Formula & Symmetry & System & expt. & Functional & Remark & Result \\
\hline
LiScPtSn & F$\bar{4}$3m & - & - & DFT-PBEsol & - & compression modulus 117 GPa \\
Li2ZnGeTe4 & I-42m & - & - & MACE-MPA-0 (machine-learned potential) & - & heat of formation -0.52 eV/atom \\
BaZrO3 & I4/mcm & - & BaZrO3 (Pm-3m): electronic permittivity = 4 & DFT-PBEsol & - & ε$_{∞}$ (isotropic average) 4.942; directionally averaged long-wavelength refractive index 2.223; optical anisotropy Δn (n$_{e}$ − n$_{o}$) 0.011 \\
YMn2SnSi & Cmcm & - & - & DFT-HSE06 & - & calculated band-gap energy 0.00 eV \\
YAgSe2 & C2 & - & - & vdW-DF-cx & - & heat of formation -1.24 eV/atom \\
Ba$_{2}$MgRh & R3m & - & - & SG4 & - & D(E) averaged from about 0.2 eV below to about 0.2 eV above E$_{F}$ 0.948 states/eV per atom; average Fermi velocity 2.785 10⁵ m/s \\
Mn$_{2}$AlB$_{2}$ MAB phase & Cmmm & - & volume = 9.35 Å³/atom (diffraction) & DFT-r2SCAN & - & mean atomic volume 8.9 Å^3/atom \\
Li$_{2}$PbGeCl$_{6}$ & R3 & - & - & HISS & - & compression modulus 13 GPa \\
HfTiBS & P6$_{3}$mc & - & - & rev-vdW-DF2 & - & D(E) averaged from about 0.2 eV below to about 0.2 eV above E$_{F}$ 0.474 states/eV per atom \\
Cr$_{3}$SnGe$_{2}$ & P6/mmm & - & - & DFT-PBEsol & - & compression modulus 162 GPa \\
SrVF$_{6}$ & R$\bar{3}$m & - & - & DFT-PBEsol & - & mean atomic volume 12.6 Å^3/atom \\
Cs$_{2}$SrSnTe$_{4}$ & I$\bar{4}$2m & on the lattice of Rb2SrSnTe4 & - & DFT-PBEsol & without LO-TO splitting & top zone-centre optical mode 176 cm-1 \\
Ta2NbWRu2 & #65 & pressure: 10 GPa & - & DFT-r2SCAN & - & frequency of the lowest Γ-point optical mode (negative values denote imaginary frequencies) 108.0 cm-1 \\
MnAg2AuS4 & I-42m & - & - & DFT-HSE06 & - & frequency of the lowest Γ-point optical mode (negative values denote imaginary frequencies) -43.90 cm-1 \\
ScBiSbInO$_{6}$ & R3 & at 2 GPa & - & DFT-r2SCAN & without LO-TO splitting & top zone-centre optical mode 690 cm-1 \\
Li$_{2}$HgS$_{2}$ & I4/mmm & - & - & DFT-HSE06 & - & heat of formation -0.85 eV/atom \\
delafossite AgAlO2 & R-3m & +0.8% biaxial strain in the (0001) plane & - & DFT (LDA) & - & calculated direct gap E$_{g}$,dir 2.801 eV \\
Ti4CrC4 & I4/m & - & - & DFT-r2SCAN & - & calculated band-gap energy 0.00 eV \\
ordered Al$_{0.5}$In$_{0.5}$Se & P4/mmm & - & - & MACE-MPA-0 (machine-learned potential) & - & mean atomic volume 23.5 Å^3/atom \\
CaMg$_{5}$As$_{4}$ & P$\bar{3}$m1 & - & - & MS1 & - & calculated band-gap energy 1.42 eV \\
stannite Cu$_{2}$ZnGeSe$_{4}$ & I$\bar{4}$2m & - & Cu2ZnGeSe4 (I-4): band gap = 1.38 eV (powder, diffuse reflectance) & DFT-HSE06 & - & calculated direct gap E$_{g}$,dir 0.882 eV \\
Zn$_{4}$As$_{2}$IBr & I$\bar{4}$ & +0.8% biaxial strain in the (100) plane & - & DFT-PBEsol & doubtful & ε$_{∞}$ (isotropic average) 7.885; directionally averaged long-wavelength refractive index 2.808 \\
Mo$_{3}$Au$_{2}$ & I4/mmm & - & - & WC & - & D(E) averaged from about 0.2 eV below to about 0.2 eV above E$_{F}$ 0.734 states/eV per atom \\
La$_{3}$Zn$_{3}$Si$_{2}$Ge & R32 & - & - & PET-OMAD-S (machine-learned potential) & - & compression modulus 75 GPa \\